Calculated properties

G0W0 from r2SCAN, plus r2SCAN's shift by spin-orbit coupling gives BiPS₄ (space group Ibca) (at the r2SCAN+rVV10 geometry) a theoretical direct gap E_g^dir of 2.11 eV. DFT-PBE predicts that rock-salt NaBr has a zone-center transverse-optic mode frequency ω_TO of 122 cm⁻¹. As measured, NaBr (Fm-3m) has a zone-centre TO phonon of 135 cm⁻¹ (far-infrared spectroscopy). RPBE gives MnV₂O₄ (space group Fd-3m) a B_0 of 156 GPa. HSE06+D3 gives trippkeite CuAs₂O₄ a shear modulus (isotropic average) of 18.3 GPa, an orientation-averaged Young's modulus of 47.7 GPa, an isotropic Poisson's ratio of 0.308, an elastic tensor component C11 of 42.0 GPa, an elastic tensor component C12 of 35.9 GPa and an elastic tensor component C13 of 20.4 GPa. HSE06 with spin-orbit coupling predicts that CsCdAuS2 (space group Cmme) (on the r2SCAN+rVV10 structure) has a theoretical direct gap E_g^dir of 3.10 eV. DFT-HSE06 gives Ni₃₁Si₁₂ (space group P321) a shear modulus (isotropic average) of 67.9 GPa, an orientation-averaged Young's modulus of 184 GPa, an isotropic Poisson's ratio of 0.358, an elastic tensor component C11 of 318 GPa, an elastic tensor component C12 of 179 GPa and an elastic tensor component C13 of 165 GPa. As measured, Ni31Si12 (P321) has a Young's modulus of 177 GPa (average in polycrystalline thin film). BEEF-vdW gives zinc-blende MnS a unit cell dimension a of 5.567 Å. When it is measured, a = 5.611 Å (zincblende). B3LYP predicts that RbPb₂Br₅ (space group I4/mcm) has a unit cell dimension a of 8.764 Å and a lattice parameter c of 15.687 Å. Experimentally, RbPb2Br5 (I4/mcm) has a = 8.43, c = 14.5 Å (K3_4). r2SCAN+D3 predicts that KGaSnSe₄ (space group I222) has a formation energy of -0.84 eV atom⁻¹. r2SCAN+rVV10 gives WOF₄ (space group P-1) an atomic volume of 13.5 Å^3/atom. When WOF4 (C2/m) is measured, the volume is 14.86 Å³/atom (diffraction). r2SCAN0 gives KYbSiS4 (space group P21) a formation energy of -1.65 eV atom⁻¹. revTPSS gives monoclinic LaPO₄ a formation energy of -3.06 eV atom⁻¹. As measured, LaPO4 (P21/c) has a formation enthalpy of -1994 kJ/mol, or -3.445 eV/atom (powder, 298 K, oxide melt solution calorimetry). optB88-vdW gives YbB₆ (space group Pm-3m) a unit cell dimension a of 4.116 Å. As measured, it has a = 4.16 Å (cubic). DFT-PBEsol gives filled skutterudite CeFe₄P₁₂ a magnetic moment per atom of 0.00 μ_B/atom. DFT (LDA) predicts that rock-salt CoO (space group Fm-3m) (remark: in its own antiferromagnetic order) has a magnetic moment per atom of 0.00 μ_B/atom. B3LYP gives Na2ZnSn2S6 (space group Fdd2) (on the r2SCAN+rVV10 structure) a theoretical direct gap E_g^dir of 3.10 eV. Experiment gives it a band gap of 2.71 eV (orthorhombic). r2SCAN+D4 predicts that RuGa2 (space group Fddd) has a unit cell dimension a of 4.709 Å, a lattice constant b of 8.149 Å and a lattice parameter c of 8.663 Å. As measured, it has a = 8.19, c = 8.712 Å (orthorhombic TiSi2 type, ceramic, powder XRD, on the paper's own axes). PBE0 gives ZnBr2 (space group I41/acd) (remark: it relaxed far from the starting structure) a unit cell dimension a of 12.664 Å and a lattice parameter c of 21.322 Å. As measured, it has a = 11.434, c = 21.8 Å. r2SCAN0 predicts that LaCoGe₃ (space group I4mm) has a formation energy of -0.43 eV atom⁻¹. B3LYP predicts that Ni₃(BO₃)₂ (space group Pnnm) has a theoretical E_g of 4.63 eV. AM05 predicts that rutile CrO₂ (space group P4₂/mnm) has an atomic volume of 9.3 Å^3/atom. When it is measured, the volume is 9.50 Å³/atom (diffraction). HSE06+D3 predicts that Tl₃AsS₄ (space group Pnma) has a formation energy of -0.33 eV atom⁻¹. r2SCANh gives spinel HgCr₂S₄ a formation energy of -0.92 eV atom⁻¹. DFT-PBEsol gives KSbSe₂ (space group P-1) a unit cell dimension a of 6.423 Å, a lattice constant b of 6.383 Å, a lattice parameter c of 12.415 Å, an α of 98.97 degrees, an angle β between lattice vectors a and c of 99.57 degrees and an angle between the a and b axes of 102.35 degrees. PBE0 predicts that 2H-MoSe₂ has a unit cell dimension a of 3.280 Å and a lattice parameter c of 14.578 Å. Experiment gives MoSe2 (P63/mmc) a = 3.29, c = 12.8 Å (hexagonal). SCAN gives ferroelectric NaNO₂ an elastic tensor component C33 of 79.2 GPa, an elastic tensor component C44 of 16.3 GPa and an elastic tensor component C66 of 10.5 GPa. G0W0 from r2SCAN predicts that Zn2MoO4(TeO3) (space group P21) (on the r2SCAN structure) has a theoretical direct gap E_g^dir of 5.75 eV. DFT-PBEsol gives orthorhombic WTe₂ a unit cell dimension a of 3.452 Å, a lattice constant b of 6.250 Å and a lattice parameter c of 14.280 Å. Experiment gives WTe2 (Pmn21) a = 6.282, b = 3.496 Å (orthorhombic Td, (literature setting, quoted experimental lattice constant, on the paper's own axes). rev-vdW-DF2 predicts that cubic KTaO₃ has a formation energy of -2.85 eV atom⁻¹. Measurements on it find a formation enthalpy of -1408 kJ/mol (perovskite, powder, calorimetry). DFT-r2SCAN gives Li₂EuGeS₄ (space group I-42m) a magnetic moment per atom of 0.88 μ_B/atom. PBE+U predicts that MnAl2O4 spinel (space group Fd-3m) has a unit cell dimension a of 8.302 Å. In the lab, MnAl2O4 (Fd-3m) shows a = 8.258 Å (galaxite, spinel, 298 K, X-ray diffraction). DFT-PBEsol gives K2AgIn3Se6 (space group C2/c) a theoretical E_g of 1.07 eV.